Simulation summary

r²SCAN+rVV10 run on ordered In0.5Ga0.5P in #156 finished: mean electron effective mass = 0.12 electron masses [experiment: In0.5Ga0.5P (alloy, F-43m): electron mass = 0.092 m_e (film, optically detected cyclotron resonance)]
GW (G0W0@PBEsol) run on AlBPSb in #156, lattice parameters set to GaBPSb values finished: calculated band gap = 1.2 eV
DFT (PBEsol) run on cubic zinc telluride, pressure: 1.5 GPa finished: volume = 27 Å³ per atom [experiment: ZnTe (F-43m) at ambient pressure: volume = 28.08 Å³/atom (diffraction)]
optB88-vdW run on Al3NP2 in #36 (remark: doubtful) finished: mean electron effective mass = 0.37 electron masses
DFT-LDA run on half-Heusler LuPdSb (remark: without LO-TO splitting) finished: highest zone-center phonon frequency = 168 cm⁻¹
PET-OMAD-S (machine-learned potential) run on ordered Sc0.75In0.25N in #221 finished: bulk modulus = 198 GPa
DFT (r2SCAN) run on LiNi2Sn in Fm-3m, on the lattice of MgNi2Sn finished: calculated band gap = 0.0 eV
DFT-LDA run on rhodium aluminide in #194 finished: volume = 13 Å³ per atom
DFT (PBEsol) run on B8ScY3 in #191 finished: bulk modulus = 178 GPa
DFT (PBEsol) run on wurtzite ZnO in P63mc, +2% biaxial strain in the (0001) plane finished: lattice constant a = 3.296 Å, lattice constant c = 5.104 Å, density = 5.628 g/cm³, mean distance to the nearest neighbour = 1.984 Å, shortest distance from Zn to its first shell of neighbours = 1.984 Å, longest distance from Zn to its first shell of neighbours = 1.990 Å [experiment: unstrained ZnO (wurtzite, P63mc): a = 3.25, c = 5.21 Å (300 K); unstrained ZnO (zincite, P63mc): density = 5.61 g/cm³]
DFT (PBEsol) run on MgPd in #123 finished: elastic constant C13 = 98.15 GPa, elastic constant C33 = 121.5 GPa, elastic constant C44 = 70.32 GPa, Poisson's ratio (Hill average) = 0.328, longitudinal speed of sound in a polycrystal = 4.827 km/s, transverse speed of sound in a polycrystal = 2.444 km/s
DFT (PBEsol) run on rock-salt sodium chloride finished: bulk modulus = 26 GPa [experiment: bulk modulus = 23.8 GPa (302 K, ultrasonic)]